Compound; Space group; Case; Functional; Volume per atom [Å³ per atom]; measured
Ga8Te2Se5S; P3m1; -0.5% uniaxial strain along [11-20]; PBE+D3(BJ); 25; -
CoHfNi2Si4; Pm; -; DFT-PBEsol; 13; -
PtSi2Ti; P4/mmm; -; BLYP; 15; -
epsilon-Ag3Sn; Pmmn; +2.25% uniaxial strain along [100]; PET-OMat-S (machine-learned potential); 20; unstrained Ag3Sn (Pmmn): volume = 18.49 Å³/atom (diffraction)
NiRu3Si8; Pm-3m; -; DFT-PBEsol; 14; -
CSi6Sn; P-42m; -1% biaxial strain in the (001) plane; SevenNet-l3i5 (machine-learned potential); 19; -
AgGaSSe; Cc; -; PET-OMat-S (machine-learned potential); 24; -
14H-CSi; -; +0.8% biaxial strain in the (0001) plane; GFN1-xTB (tight binding); 11; unstrained CSi (P3m1): volume = 10.35 Å³/atom (diffraction)
PdNi3In2; P-6m2; -; DFT-PBE; 17; -
HfNbO6Sr2; P4/mmm; -; MACE-MPA-0 (machine-learned potential); 14; -
CaO2SeZr; P4/mmm; -; DFT (LDA); 18; -
CuInO4Sn; Pmc21; at 2.5 GPa; MACE-MPA-0 (machine-learned potential); 12; -